Zr4N2O5 (I4cm) by DD-r²SCANH -> theoretical lowest direct bandgap 4.135 eV
C18H12Br4 (P-1), +1.2% biaxial strain in the (001) plane by HSE06+D3 -> theoretical lowest direct bandgap 2.238 eV
C2F3N (P2_1/c), 1.5 GPa by HISS+SOC -> theoretical lowest direct bandgap 9.499 eV
C10H10I2N2Pd (C2/m) by revM06 -> theoretical lowest direct bandgap 4.743 eV
Cs2AlGaC4O12 (P-1), under uniaxial strain of -2% in the [100] direction by DFT-HSE06 -> theoretical lowest direct bandgap 6.236 eV, median of the optical transition energies 14.85 eV
GaAlAs2 (Pmc21) by evGW0@r²SCAN -> theoretical lowest direct bandgap 2.064 eV
silver tetrachloroaurate (C2/m), under uniaxial strain of +4.5% in the [001] direction by GW (G0W0@PBE) -> theoretical lowest direct bandgap 2.946 eV
Ga2TeSe (Ima2), ε_biax = +1.5% in the (001) plane by DFT-HSE06 -> theoretical lowest direct bandgap 0.568 eV, strain-induced change in total energy 2.088 meV/atom, direction-averaged in-plane stress σip (positive for tension) 0.710 GPa [experiment: GaTe0.5Se0.5 (alloy, monoclinic, C2/m): band gap = 1.8 eV (nanostructure, photoluminescence)]
Al4SiC4 (P63mc) by DFT-HSE06 -> theoretical lowest direct bandgap 2.714 eV [experiment: smallest direct gap = 3.2 eV (hexagonal wurtzite-type Al4SiC4, phase modulated spectroscopic ellipsometry)]
orthorhombic perovskite bismuth indate (Pna2_1), +2.25% (100) biaxial strain, out-of-plane dimension fixed by DFT-r2SCAN -> theoretical lowest direct bandgap 3.539 eV
Ca2Al2O5 (Ima2), at 8 GPa by PBEsol0 -> theoretical lowest direct bandgap 6.162 eV
BAl3P3As (P3m1) by r²SCAN+D3(BJ) -> theoretical lowest direct bandgap 0.759 eV
C6H8N2O3 (C2/c), 6 GPa by HSE06+D3(BJ) -> theoretical lowest direct bandgap 4.406 eV, directionally averaged hole effective mass (harmonic mean) 5.568 m0
BaGe7P12 (R-3), +1% biaxial strain in the (0001) plane by SCAN -> theoretical lowest direct bandgap 1.356 eV
KLa2NbO6 (R3) by DFT-HSE06 -> theoretical lowest direct bandgap 5.412 eV, median of the optical transition energies 9.759 eV
wurtzite GaAs (P63mc), -1.5% biaxial strain in the (11-20) plane by MN15 -> theoretical lowest direct bandgap 2.676 eV [experiment: unstrained GaAs (ZnS type, F-43m): band gap = 1.35 eV (298 K)]
BClBrI (P2_1/m), ε_biax = -0.5% in the (010) plane by PBE0 -> theoretical lowest direct bandgap 5.413 eV
NaGaPH (P6_3mc) by WC -> theoretical lowest direct bandgap 2.016 eV
YScSe2O6F2 (Pm), ε_biax = +0.8% in the (010) plane by DFT-r2SCAN -> theoretical lowest direct bandgap 4.201 eV
cesium diuranate (C2/m) by DFT-r2SCAN -> theoretical lowest direct bandgap 1.932 eV
CH5NSe2 (Pc), at 4 GPa by BEEF-vdW -> theoretical lowest direct bandgap 0.933 eV
BiZnPTe (R-3m), ε_biax = +1% in the (0001) plane by TPSSh -> theoretical lowest direct bandgap 0.889 eV
Hf2FePtSb2 (I-42d), ε_biax = +1.2% in the (001) plane by DFT-r2SCAN -> theoretical lowest direct bandgap 1.242 eV
InGa4AlP6 (Pmm2), under uniaxial strain of +2% in the [001] direction by DFT-r2SCAN -> theoretical lowest direct bandgap 1.898 eV